Simulation summary

According to r2SCAN+rVV10, B2 scandium monoantimonide(2 1 0) has a surface formation energy of 0.44 J m⁻².

At the r2SCAN level, Ag2In2TeS3 (space group C2, no. 5) shows a theoretical density of 5.20 g/cc, a decomposition energy (negative if stable) of 21 meV per atom and a cohesive energy per atom of 3.22 eV atom⁻¹.

According to r2SCAN, Ti5C3Se2 (space group R-3m, no. 166) has a volume per atom of 12.7 Å³ per atom.

At the r2SCAN level, PrRhSi2(1 3 1) (space group Cmcm, no. 63) shows a WF of 3.84 eV.

According to r2SCAN, Zr5Ge3 (space group P63/mcm, no. 193) (remark: another defect is cheaper) has a lowest energy change on exchanging the positions of two dissimilar atoms of 4.82 eV.

At the r2SCAN+rVV10 level, Ag2CdSiTe4(1 1 0) (space group I-4, no. 82) shows a surface formation energy of 0.51 J m⁻².

According to r2SCAN+rVV10, TiIr (space group Pm-3m) has a volume per atom of 14.8 Å³ per atom. In experiments on TiIr (P4/mmm), the volume is 14.74 Å³/atom (diffraction).

According to r2SCAN, Nb3Si2(2 1 1) (space group P4/mbm, no. 127) (remark: on (211), next to Nb) has a r2SCAN E_act for H2O_ads dissociation of 0.43 eV, an energy of dissociatively adsorbed H2O with adjacent fragments, using the r²SCAN functional of -2.95 eV and an energy of the H2O dissociation transition state with the r2SCAN functional of -0.752 eV.

According to HSE06, perovskite dysprosium cobaltate (remark: 4f levels left out) has a calculated E_g of 3.15 eV.

At the HSE06 level, BiInO4 (space group Cmmm, no. 65) shows a calculated minimum vertical gap between the valence and conduction bands of 0.94 eV, a bandgap calculated with spin–orbit coupling (SOC) of 0.99 eV and a theoretical density of 8.12 g/cc.

At the r2SCAN's bands and phonons, by Fröhlich's formula level, calcium metastannate (CaSnO3) (space group Cmcm, no. 63) shows a Fröhlich polaron coupling constant for the carrier type with stronger coupling, using phonons from r2SCAN of 5.5.

At the r2SCAN level, lithium at an interstitial site (Li_i) in In2Al4O9 (space group P-3c1, no. 165) shows a relaxation volume of one Li interstitial of 9.2 Å3 and a Δμ_tot of the cell upon incorporation of a single Li atom of 0.00 Bohr magnetons.